Computed values

Cs2AsPS6 in Imm2 / WC / mean atomic volume: 28.3 Å^3/atom
Sc3P in Pnma / PBEsol / mean atomic volume: 19.8 Å^3/atom
Rb5Au3O2 in Pbam / r2SCAN / mean atomic volume: 29.9 Å^3/atom; vs experiment: volume = 29.92 Å³/atom (diffraction)
Sb5As3Se12 in Pm / PET-OMat-S+D3(BJ) (machine-learned potential) / mean atomic volume: 25.6 Å^3/atom